DFT results

When Cu2InGaO4 [P-3m1] (+1% uniaxial strain along [0001]) is calculated with HSE06+D3(BJ), the calculated minimum direct band gap is 2.945 eV.

When BaPbTi2O6 [Pmm2, No. 25] is calculated with HSEsol, the calculated minimum direct band gap is 3.952 eV.

When Ti2CSi [R-3m, No. 166] is calculated with PET-MAD-S 1.6 (machine-learned potential), the formation energy per atom is -0.83 eV/atom.

We ran HSE06 hybrid DFT on alpha-germanium(II) selenide and found that its calculated minimum direct band gap is 1.476 eV. Experiment gives GeSe (Pnma) a smallest direct gap of 1.15 eV (single crystal, room-temperature absorption).

When Pb2ZrSnO6 [R3m] (at 7.5 GPa) is calculated with DFT-LDA, the hole effective mass (harmonic mean over directions) is 0.678 m₀.

We ran GGA-PBEsol on Co2Ni3Si10 [R-3m, No. 166] (-1.6% biaxial strain in the (0001) plane) and found that its out-of-plane strain normal to (0001) is 1.077 %.

When TaTiCSi [R3m] is calculated with TPSS, the electronic DOS in a window of about ±0.2 eV centered on the Fermi energy is 0.610 states/eV per atom.

When Li5Cl4Br [I4/mmm, No. 139] (at 8 GPa) is calculated with PET-OMAD-S (machine-learned potential) (remark: without LO-TO splitting), the top zone-centre optical mode is 436 cm⁻¹. Measurements on LiBr0.2Cl0.8 (alloy, Fm-3m) find a highest zone-centre phonon of 189 cm⁻¹ (film, 295 K, far-infrared transmission minimum).